## lanthanum chloride (LaCl3) (Fm-3m)
SCAN results
V/N: 22 A^3/atom

## NbVWS8 (Cm), at 3 GPa
rev-vdW-DF2 results
V/N: 24 A^3/atom

## CaZn2P2 (P-3m1), biaxial ε_∥ = +0.75%, (11-20) plane
PBE+D3 results
average electron effective mass: 0.33 m₀

## SrFe2ZrO6 (Imm2), biaxial ε_∥ = +0.5%, (001) plane
MACE-MPA-0 (machine-learned potential) results
strain energy E_s: 0.413 meV atom⁻¹
direction-averaged in-plane stress σ_ip (positive for tension): 1.101 GPa

## TaTiRu2 (P4/mmm), +3% biaxial strain in the (100) plane
LDA results
V/N: 15 A^3/atom

## ScCu2GaO4 (C2/m)
LDA results
remark: doubtful
orientationally averaged effective hole mass (harmonic average): 5.459 m₀

## In6AlN7 (C2/m)
PBE results
lowest optical-branch frequency at the BZ center (negative for an imaginary mode): -244.9 cm-1

## CsInPb2F6 (R3)
HSE06@PBE results
calculated lowest direct bandgap: 4.537 eV

## CoNiGeSi (Pm), -1.6% [100] uniaxial strain
PBEsol results
V/N: 12 A^3/atom

## CdZnSi2O6 (R3), +1% uniaxial strain along [1-100]
PBEsol results
average transverse strain: -0.292 %

## Sn2GePb (P3m1), -2% [0001] uniaxial strain
PBEsol results
average transverse strain: 0.573 %

## orthorhombic silicon disulfide
PBE results
remark: doubtful: it includes the strain energy of another functional's geometry
formation energy: -0.7 eV atom⁻¹
experiment: formation enthalpy -250 kJ/mol (298 K, thermochemical tables)

## HgZnSiS4 (I-4), on the lattice of HgZnSiSe4
PET-OMAD-S (machine-learned potential) results
bulk elastic modulus: 26 GPa

## Cd2Hg2ZnTe5 (Imm2)
PET-OMat-S (machine-learned potential) results
bulk elastic modulus: 35 GPa

## MnPtSb (F-43m)
PBEsol results
N(E) within ~0.2 eV of E_F: 0.265 states/eV per atom
average electron speed at the Fermi level: 7.775 10⁵ m/s
spin polarisation in the vicinity of the Fermi level: 85.41 %
largest local spin magnetic moment μ_spin: 3.706 μ_B
experiment: ordered moment 4.02 μB (for Mn, XMCD sum rules)

## NaBiHf2O6 (R3)
PBEsol results
lowest optical-branch frequency at the BZ center (negative for an imaginary mode): 105.0 cm-1

## BaPbHf2O6 (Cm)
mBJ results
calculated bandgap: 4.9 eV

## MnFe2CoNi8 (Pmmm)
WC results
N(E) within ~0.4 eV of E_F: 0.793 states/eV per atom
spin polarisation in the vicinity of the Fermi level: -32.49 %
largest local spin magnetic moment μ_spin: 3.284 μ_B

## Cu2AuIn (F-43m), at 12 GPa
SevenNet-l3i5 (machine-learned potential) results
lowest optical-branch frequency at the BZ center (negative for an imaginary mode): 102.0 cm-1

## WSeTe, sheet, +3% biaxial strain in its plane
PBEsol results
remark: doubtful
electron affinity: 3.6 eV

## aluminum telluride (Al2Te3) (Cc)
LDA results
average distance from the Al site to its 4 nearest neighbors: 2.622 angstrom

## TaNb2VN4 (R3m), at 4.5 GPa
LDA results
N(E) within ~0.2 eV of E_F: 0.594 states/eV per atom

## NbWTe4, 2D sheet, in-plane uniaxial ε = +1.5%, ⊥ shortest lattice translation
PW91 results
calculated bandgap: 0.0 eV

## InGaSeTe (P3m1)
PBE+D3(BJ) results
formation energy: -0.4 eV atom⁻¹

## HfSnSSe3 (P3m1), -1.5% biaxial strain in the (0001) plane
PBE+D3(BJ) results
a: 3.686 angstrom
unit-cell edge length c: 12.16 angstrom
crystal density: 6.572 g/cm³
nearest-neighbor distance averaged over all atoms: 2.637 angstrom
shortest S–neighbor distance in the first coordination shell: 2.541 angstrom
distance from sulfur to the furthest atom in its first coordination sphere: 2.541 angstrom

## RbK3Mn2F12 (P-4m2)
r2SCAN results
largest local spin magnetic moment μ_spin: 2.820 μ_B

## silver sulfide (Ag2S) (Cmcm)
RPBE results
V/N: 23 A^3/atom
experiment: Ag2S (P21/c): volume 18.90 Å³/atom (diffraction)

## YGaN2 (P3m1)
LDA results
crystal density: 5.439 g/cm³
nearest-neighbor distance averaged over all atoms: 2.002 angstrom
a: 3.484 angstrom
unit-cell edge length c: 5.421 angstrom
average distance from the Y site to its 4 nearest neighbors: 2.179 angstrom

## beta-Cu2HgI4 (I-42m)
PET-MAD-S 1.6+D3(BJ) (machine-learned potential) results
V/N: 32 A^3/atom
experiment: volume 32.45 Å³/atom (diffraction)

## ordered MgS0.5Se0.5 (P-4m2), biaxial ε_∥ = +2%, (001) plane
PBEsol results
calculated bandgap: 2.7 eV

## W3ReS8 (P-6m2), at 4.5 GPa
rVV10 results
N(E) within ~0.4 eV of E_F: 0.253 states/eV per atom

## HfZr2TiO8 (Cm)
PBE results
a: 11.20 angstrom
lattice parameter b: 3.974 angstrom
unit-cell edge length c: 7.913 angstrom
crystal density: 5.410 g/cm³
nearest-neighbor distance averaged over all atoms: 2.017 angstrom
angle between the a and c axes of the conventional cell: 110.7 °